Computed values

## ScCdInO4 in R3m, neutral antisite Sc on the Cd sublattice (Sc_{Cd}), 49-atom host supercell, chemical potentials taken from the elemental phases
r2SCAN+D3(BJ)-ATM results
formation enthalpy: -5.41 eV

## NaBiSn2O6 in R3
DFT-PBE results
calculated electronic band gap: 1.94 eV

## GaAlSb2 in Cm
MACE-MPA-0 (machine-learned potential) results
mean atomic volume: 24.0 A^3/atom

## O3-NaTiO2 in R-3m, Zr substituting for Ti, 1 in 7
DFT (LDA) results
remark: doubtful
degree of spin polarisation around EF: 1.52 %
M_tot per cell: 2.889 μB
largest local magnetic moment (spin contribution): 0.404 μB

## Ga3V3N8 in Pm, neutral N vacancy (site 5 of 8), 28-atom cell, from the pure elements
revPBE results
remark: doubtful: it includes the strain energy of another functional's geometry
formation enthalpy: 1.71 eV

## copper, (111) surface, 4.1 Å thin film
PBE+D3 results
remark: doubtful: it includes the strain energy of another functional's geometry
surface energy: 2.07 J/m²
experimental value: Cu (Fm-3m): mean surface energy 1.725 J/m² (crystal-vapor)

## Mg2Sn3O8 in P63mc, neutral Mg vacancy (4-fold site), 26-atom cell, from the pure elements
MACE-MPA-0 (machine-learned potential) results
formation enthalpy: 8.11 eV

## MgZn2O3 in P3m1, neutral O vacancy (site 2 of 6), 36-atom cell
DFT (LDA) results
calculated largest spacing between adjacent energy levels near the Fermi level: 1.057 eV
calculated highest occupied to lowest unoccupied eigenvalue gap: 1.057 eV
experimental value: MgZn2O3 (alloy, P63mc): band gap 3.99 eV (film, optical transmission)

## BaCuGaP2 in I-4m2
PET-OMAD-S (machine-learned potential) results
frequency of the lowest Γ-point optical mode (negative values denote imaginary frequencies): 64.55 cm⁻¹

## Na2AlGaF8 in Amm2
HSE06@PBE results
calculated electronic band gap: 8.09 eV

## PtPdSe4 in P21/c, neutral antisite Pd on the Pt sublattice (Pd_{Pt}), 24-atom host supercell, chemical potentials taken from the elemental phases
DFT-PBEsol results
formation enthalpy: -0.05 eV

## AgCu in C2/m, (001) surface, 8.6 Å film
vdW-DF-C09 results
remark: doubtful: it includes the strain energy of another functional's geometry
surface energy: 1.65 J/m²

## CuAlSSe in Cm, neutral antisite Se on the S sublattice (Se_{S}), -2.25% biaxial epitaxial strain on (11-20) (ordered-phase indexing), 36-atom simulation cell, elemental phases as reference
DFT-PBE results
formation enthalpy: 0.51 eV

## Mg2Ge3O8, (100) film, about 10 Å thick, orientation given in the ordered crystal's axes, with zinc in place of the outermost magnesium
DFT (LDA) results
calculated minimum direct energy gap: 3.234 eV

## TiWSn4 in Fdd2
DFT-PBEsol results
calculated electronic band gap: 0.00 eV

## Sn2ScBiSb2Te8, sheet
hybrid DFT (HSE06) results
remark: doubtful
E_vac − E_VBM: 5.33 eV

## VIr3 in Pm-3m, neutral H interstitial, 32-atom cell, V-rich
r2SCAN+rVV10 results
formation enthalpy: 0.65 eV

## Zr2TiN3 in P-3m1, (10-10) surface, 8.2 Å thin film
DFT-PBEsol results
density of states within about 0.2 eV of the Fermi energy: 0.551 states/eV per atom

## InCr3O4Cl4 in Fmm2, sheet, 1-layer-thick film
PBE+U results
total magnetic moment per atom: 0.75 μ_B/atom

## Ti2CSn MAX phase in P63/mmc, vanadium substituting for Ti, at a (0001) biaxial strain of +1.6% (ordered structure's axes), site fraction 1/16
DFT-PBEsol results
remark: doubtful
substitution energy: 0.92 eV

## RbInS2 in I-42d, (110) surface, 5.2 Å film
vdW-DF-C09 results
E_vac − E_VBM: 4.70 eV

## germanium carbide in P63/mmc, sheet, 3 layers thick
rev-vdW-DF2 results
electron affinity (EA): 4.33 eV

## zinc metastannate, (001) film, ca. 12 Å thick, outermost oxygen exchanged for sulfur
DFT-PBEsol results
E_vac − E_VBM: 5.97 eV

## rock-salt TaC in Fm-3m
r2SCAN+D3(BJ) results
ΔHf: -0.75 eV per atom
experimental value: formation enthalpy -144.63 kJ/mol (298 K)

## Cs3BrI2 in Cmmm, (100) surface, 12.6 Å film
PBE+D3(BJ) results
E_vac − E_VBM: 4.56 eV

## Au3CuIn2, (110) film, ca. 8 Å thick, outermost indium exchanged for aluminum
DFT (LDA) results
calculated electronic band gap: 0.00 eV

## TaNbAsP in Imm2
PET-OMat-S (machine-learned potential) results
mean atomic volume: 16.9 A^3/atom

## Nb2AsP in Imm2, (100) surface, 10.1 Å film
DFT (r2SCAN) results
calculated electronic band gap: 0.00 eV

## CdSnGe2O7 in C2
DFT-PBEsol results
ΔHf: -1.64 eV per atom

## Ga3PAs2 in Imm2, S substituting for P, 1 in 5
DFT-PBEsol results
calculated largest spacing between adjacent energy levels near the Fermi level: 0.672 eV
calculated highest occupied to lowest unoccupied eigenvalue gap: 0.000 eV

## hexagonal diamond Si in P63/mmc
SevenNet-0 (machine-learned potential) results
mean atomic volume: 20.5 A^3/atom
experimental value: Si (Fd-3m): volume 20.02 Å³/atom (diffraction)

## WMoAl10 in P312, neutral Al-site vacancy (V_{Al}) (site 3 of 5), 36-atom host supercell, chemical potentials taken from the elemental phases
PET-OMAD-S (machine-learned potential) results
formation enthalpy: 1.57 eV